DFT results

| formula | space group | functional | cell volume per atom [Å³ per atom] | experiment |
|---|---|---|---|---|
| CoFe$_2$Se$_4$ | C2/m, No. 12 | r²SCAN | 19.5 | - |
| V$_5$Co$_2$B$_{12}$ | Immm, No. 71 | GGA-PBE | 7.8 | - |
| AgCuF3 | Pnma | r²SCAN | 12.5 | - |
| Mn$_2$Ni$_3$Ga$_3$ | P6$_3$/mcm, No. 193 | r²SCAN | 13.3 | - |
| NaVWCl$_6$ | P312, No. 149 | r2SCAN+U+rVV10 | 24.2 | - |
| La$_2$Al$_3$I$_{12}$Cl$_3$ | R32, No. 155 | r²SCAN | 66.7 | - |
| TiMn$_5$Cu$_3$Sn | Cm, No. 8 | r2SCAN+rVV10 | 14.4 | - |
| CaCdO2 | R-3m | r2SCANh | 13.2 | - |
| Ti2O3 | C2/c | r2SCAN+U | 10.8 | Ti2O3 (R-3c): volume = 10.53 Å³/atom (diffraction) |
| PbAuI$_3$ | R$\bar{3}$, No. 148 | r2SCAN+rVV10 | 37.8 | - |
| Sc4NiAlSi4 | Pmmn | r²SCAN | 17.1 | - |
| vanadyl difluoride | Cc, No. 9 | r2SCAN+U+rVV10 | 11.9 | - |
| Cs$_3$K$_2$NaTe$_3$ | Amm2, No. 38 | GGA-PBE | 45.1 | - |
| CuScSiSe$_4$ | I$\bar{4}$, No. 82 | r2SCAN+rVV10 | 24.0 | - |
| AgAl3Te5 | C2 | r²SCAN | 31.6 | - |
| NaLa$_2$IrO$_6$ | P2$_1$/c, No. 14 | GGA-PBE | 13.7 | volume = 13.35 Å³/atom (diffraction) |
| Mn2ReCl7 | C2 | r2SCAN+rVV10 | 21.9 | - |
| La4Mn3O12 | R-3 | r²SCAN | 11.9 | - |
| Li | P6/mmm | GGA-PBE | 20.3 | Li (Im-3m): volume = 21.61 Å³/atom (293 K, diffraction) |
| Hf$_2$Nb$_3$Ni$_6$Ir$_9$ | R$\bar{3}$m, No. 166 | r²SCAN | 14.1 | - |
| BaAuBO3 | P21/m | r²SCAN | 15.9 | - |
| Ruddlesden-Popper Sr$_4$Fe$_3$O$_{10}$ | - | r²SCAN | 12.0 | - |
| Sr8Rh5 | Pm-3m | r²SCAN | 29.3 | - |
| Ti$_5$Se$_4$S$_2$Cl$_8$ | P3, No. 143 | r2SCAN+rVV10 | 26.3 | - |